Computed values

Calculations on Ge substituting for As in Rb2SnAs2 [Ibam] (1 in 12) with DD-RSH-CAM yield a computed largest eigenvalue gap in the neighborhood of the Fermi level of 1.439 eV, a computed energy separation between the highest filled and lowest empty states of 1.439 eV, a net spin magnetic moment per cell of 1 Bohr magnetons and a maximum local spin moment of 0.353 Bohr magnetons.

With HSE06, we obtain for Sn incorporated on the Ga sublattice (site 2 of 2) in ordered In0.6Ga0.4P0.8As0.2 [Cm, no. 8] (1 in 6) a computed largest eigenvalue gap in the neighborhood of the Fermi level of 1.158 eV and a computed energy separation between the highest filled and lowest empty states of 0.000 eV.

Calculations on neutral Br on the Cl site in SnClBr [Pnma, no. 62] (24-atom cell) with DD-r²SCANH yield a computed largest eigenvalue gap in the neighborhood of the Fermi level of 3.922 eV and a computed energy separation between the highest filled and lowest empty states of 3.922 eV.

Calculations on S incorporated on the As sublattice in Ga6P4AsSb [Pm, no. 6] (1 in 4) with PBEsol yield a computed largest eigenvalue gap in the neighborhood of the Fermi level of 0.400 eV and a computed energy separation between the highest filled and lowest empty states of 0.000 eV.

With r2SCAN, we obtain for Al incorporated on the Cd sublattice (site 2 of 2) in ordered Cd0.4Zn0.6S [Cm, no. 8] (1 in 6) a computed largest eigenvalue gap in the neighborhood of the Fermi level of 2.135 eV and a computed energy separation between the highest filled and lowest empty states of 0.000 eV.

Calculations on Sn5S8Se2 [P-3m1] with DD-r²SCANH yield a computed largest eigenvalue gap in the neighborhood of the Fermi level of 1.815 eV and a computed energy separation between the highest filled and lowest empty states of 1.815 eV. Experimentally, SnS1.6Se0.4 (alloy, P-3m1) has a band gap of 1.9 eV (300 K, piezoreflectance).

With GW (G0W0 from r²SCAN), we obtain for a neutral F monovacancy (site 4 of 4) in GaF3 (gallium fluoride) [Cmcm, no. 63] (24-atom cell) a computed largest eigenvalue gap in the neighborhood of the Fermi level of 4.724 eV and a computed energy separation between the highest filled and lowest empty states of 2.987 eV. Measurements on undoped GaF3 (R-3c) find a band gap of 9.8 eV.

Calculations on neutral Sc on the Lu site in YLuSc2O6 [R3, no. 146] (40-atom cell) with HSE06 yield a computed largest eigenvalue gap in the neighborhood of the Fermi level of 6.221 eV and a computed energy separation between the highest filled and lowest empty states of 6.221 eV.

Calculations on Rb2CaCdF6 [Fm-3m, no. 225] with DD-RSH-CAM yield a computed largest eigenvalue gap in the neighborhood of the Fermi level of 11.36 eV and a computed energy separation between the highest filled and lowest empty states of 11.36 eV.

With r2SCAN, we obtain for N incorporated on the O sublattice (site 2 of 2) in CuAsO4 [C2/c, no. 15] (6.25% N) a computed largest eigenvalue gap in the neighborhood of the Fermi level of 1.300 eV and a computed energy separation between the highest filled and lowest empty states of 1.300 eV.

Calculations on SrNbNO2 [P4mm] with r2SCAN yield a computed largest eigenvalue gap in the neighborhood of the Fermi level of 2.022 eV and a computed energy separation between the highest filled and lowest empty states of 2.022 eV. Experimentally, SrNbNO2 (perovskite, I4/mcm) has a band gap of 1.8 eV (powder, UV-vis diffuse reflectance spectroscopy).

With M06, we obtain for K3MoO3F3 [R3, no. 146] a computed largest eigenvalue gap in the neighborhood of the Fermi level of 6.520 eV and a computed energy separation between the highest filled and lowest empty states of 6.520 eV.

Calculations on Ba3CrO5 [I4/mcm, no. 140] with PBE0 yield a computed largest eigenvalue gap in the neighborhood of the Fermi level of 3.652 eV, a computed energy separation between the highest filled and lowest empty states of 3.652 eV and a maximum local spin moment of 1.620 Bohr magnetons.

Calculations on monoclinic tungsten trioxide [P21/c, no. 14] with LDA yield a computed largest eigenvalue gap in the neighborhood of the Fermi level of 1.396 eV and a computed energy separation between the highest filled and lowest empty states of 1.396 eV. In the lab, it shows a band gap of 2.8 eV (monoclinic).

With HSE06, we obtain for a neutral Te monovacancy (site 3 of 7) in Be3Zn4Te7 [R3m, no. 160] (42-atom cell) a computed largest eigenvalue gap in the neighborhood of the Fermi level of 1.598 eV and a computed energy separation between the highest filled and lowest empty states of 1.598 eV.

Calculations on ordered PbS0.75Se0.25 [Cmmm, no. 65] with DD-r²SCANH yield a computed largest eigenvalue gap in the neighborhood of the Fermi level of 0.865 eV and a computed energy separation between the highest filled and lowest empty states of 0.865 eV.

With r2SCAN, we obtain for Hg incorporated on the In sublattice in Ag2BiInS4 [Pmn21, no. 31] (1 in 4) a computed largest eigenvalue gap in the neighborhood of the Fermi level of 1.375 eV and a computed energy separation between the highest filled and lowest empty states of 0.000 eV.

With revPBE0, we obtain for K incorporated on the Rb sublattice in elpasolite Rb2NaHoF6 (1 in 6) (remark: doubtful: the run may have ended in a false, metastable or unconverged electronic or spin state) a computed largest eigenvalue gap in the neighborhood of the Fermi level of 8.159 eV and a computed energy separation between the highest filled and lowest empty states of 8.159 eV.

With HSE06, we obtain for I incorporated on the S sublattice in KNaS [Pnma, no. 62] (1 in 8) a computed largest eigenvalue gap in the neighborhood of the Fermi level of 3.048 eV and a computed energy separation between the highest filled and lowest empty states of 0.000 eV.

Calculations on a neutral Ta self-interstitial in LuTaO4 (lutetium tantalate) [P21/c, no. 14] (48-atom cell) with HSE06 yield a computed largest eigenvalue gap in the neighborhood of the Fermi level of 2.732 eV, a computed energy separation between the highest filled and lowest empty states of 0.927 eV, a net spin magnetic moment per cell of 1 Bohr magnetons and a maximum local spin moment of 0.215 Bohr magnetons.

Calculations on a neutral In-on-Sb antisite in Sr2InSbO6 [P21/c] (40-atom cell) with PBE0 yield a computed largest eigenvalue gap in the neighborhood of the Fermi level of 2.879 eV, a computed energy separation between the highest filled and lowest empty states of 1.033 eV, a net spin magnetic moment per cell of 2 Bohr magnetons and a maximum local spin moment of 0.267 Bohr magnetons. Experimentally, undoped Sr2InSbO6 (P21/c) has a band gap of 4.2 eV (powder, diffuse reflectance).

With HSE06, we obtain for Bi incorporated on the As sublattice (site 2 of 3) in InGa6As7 [R3, no. 146] (1 in 14) a computed largest eigenvalue gap in the neighborhood of the Fermi level of 0.853 eV and a computed energy separation between the highest filled and lowest empty states of 0.853 eV.

With r2SCAN, we obtain for RbAuCdS2 [Pcca, no. 54] a computed largest eigenvalue gap in the neighborhood of the Fermi level of 2.396 eV and a computed energy separation between the highest filled and lowest empty states of 2.396 eV. In the lab, RbAuCdS2 (orthorhombic) shows a band gap of 2.81 eV.

Calculations on HfSn3O8 [P2, no. 3] with HSE06 yield a computed largest eigenvalue gap in the neighborhood of the Fermi level of 4.164 eV and a computed energy separation between the highest filled and lowest empty states of 4.164 eV.